First-principles data

CoMnCaP₂ in I4̄m2 / PBE (remark: doubtful: it includes the strain energy of another functional's geometry) / enthalpy of formation -0.8 eV per atom
cubic lead hafnate / vdW-DF-C09 (remark: doubtful) / directional harmonic mean hole mass ⟨1/m_h*⟩⁻¹ 1.624 m_0
Co4MgPb in P-6m2, at 10 GPa / SCAN / D(E) averaged from about 0.2 eV below to about 0.2 eV above E_F 0.762 states/eV per atom / electron spin polarization in an energy window around E_F -62.59 % / highest spin magnetic moment among all atomic sites 1.881 μ_B
HfGeSi4N8 in Pm / PBE / theoretical band gap E_g 2.8 eV
wurtzite indium phosphide in P6₃mc / optB88-vdW / compression modulus 60 GPa [measured: InP (F-43m): bulk modulus 73 GPa]
zinc silicon nitride (ZnSiN₂) in R3m, -2.4% (0001) biaxial strain / r2SCAN / cell volume per atom 10 Å3/atom
lonsdaleite germanium / vdW-DF-cx / cell volume per atom 24 Å3/atom [measured: Ge (Fd-3m): volume 22.64 Å³/atom (298 K, diffraction)]
ordered Sc₀.₈In₀.₂N in C2/m, +2% (001) biaxial strain / PBEsol / electron band mass 0.47 m_0
WS3 in Pm-3m, +2.4% biaxial strain in the (111) plane, other dimensions held / PET-OMAD-S (machine-learned potential) (remark: without LO-TO splitting) / highest-frequency Γ mode without LO–TO splitting 347 cm-1
Ru₆Ta₅Ti in P2/m, at a pressure of 3 GPa / PBE / theoretical band gap E_g 0.0 eV
Zr₅MoN₆ in P6̄m2 / SCAN / D(E) averaged from about 0.4 eV below to about 0.4 eV above E_F 0.408 states/eV per atom
Ga₂NP in P4̄m2 / HSE06+D3(BJ) / theoretical band gap E_g 0.3 eV
Fe₂BSb in P2₁ / PBE / cell length a 4.077 Å / lattice constant b 5.023 Å / c 5.466 Å / mass density 7.270 g/cc / average nearest-neighbor distance ⟨d_NN⟩ 2.171 Å / lattice angle β of the conventional cell 94.71 °
PtSe2, sheet, +0.5% uniaxial strain in its plane, at right angles to a shortest lattice vector / LAK / E_vac − E_CBM 4.4 eV
cubic gallium nitride, +1.5% uniaxial strain parallel to [111] / LDA / energy relative to the unstrained structure 2.772 meV/atom / axial stress under uniaxial loading (tensile positive) 5.521 GPa
ZrTiSe2S2 in P3m1, -0.5% biaxial strain in the (0001) plane / PBE+D3(BJ) / cell length a 3.538 Å / c 23.19 Å / mass density 4.773 g/cc / average nearest-neighbor distance ⟨d_NN⟩ 2.548 Å / minimum first-shell coordination distance d_min of Zr 2.537 Å / maximum first-shell Zr–neighbour separation r_max 2.655 Å
gallium(II) sulfide (GaS), two-dimensional crystal, both in-plane lattice constants changed by +1.5% / LDA / electron band mass 0.19 m_0
InS, sheet / PBE0@PBE / theoretical direct band gap 3.186 eV
PdCoB in Fmmm / PBEsol / magnetic moment 0.3 μB per atom
SnSi₅ in P3m1 / PBEsol (remark: without LO-TO splitting) / highest-frequency Γ mode without LO–TO splitting 481 cm-1
CdZnS2 in Cm / PBE / electron band mass 0.16 m_0
PtTaSi in F4̄3m / LDA / D(E) averaged from about 0.2 eV below to about 0.2 eV above E_F 1.162 states/eV per atom / average electron speed at the Fermi level 2.653 10⁵ m/s
hawleyite (cadmium sulfide) / PBEsol / theoretical direct band gap 1.008 eV [measured: band gap 2.4 eV (zincblende, 300 K, direct)]
ordered MgS₀.₂₅Se₀.₅Te₀.₂₅ in Pm / PBEsol / cell volume per atom 27 Å3/atom
WNb₃O₈ in P2/m, -1% uniaxial strain parallel to [010] / PBE (remark: doubtful) / energy relative to the unstrained structure 0.733 meV/atom
ordered SnZr₀.₅Ti₀.₅O₃ in Pmm2 / HSE06 / theoretical direct band gap 2.668 eV
Sc₂SeTe₂ in P6̄m2, -2% (0001) biaxial strain / RPBE (remark: doubtful) / D(E) averaged from about 0.2 eV below to about 0.2 eV above E_F 0.048 states/eV per atom
Ba3HfSn2O9 in P4/mmm, -3% biaxial strain in the (001) plane, other dimensions held / HSE06@PBE / theoretical band gap E_g 3.9 eV
half-Heusler AuLiSb / PBE / D(E) averaged from about 0.4 eV below to about 0.4 eV above E_F 0.379 states/eV per atom
B2 AlIr / r2SCAN / cell volume per atom 13 Å3/atom
Ga₂InScO₆ in R3 / PBEsol / mass density 6.050 g/cc / average nearest-neighbor distance ⟨d_NN⟩ 1.970 Å / cell length a 5.221 Å / c 13.79 Å / average In-site bond length (6 nearest neighbors) 2.181 Å
Ni₉PtFe₂ in P4/mmm / EAM (force field) / G_Hill 70.76 GPa / modulus of elasticity (Hill average) 187.2 GPa / elastic constant C11 228.1 GPa / elastic constant C12 150.4 GPa / elastic constant C13 154.3 GPa / elastic constant C33 211.7 GPa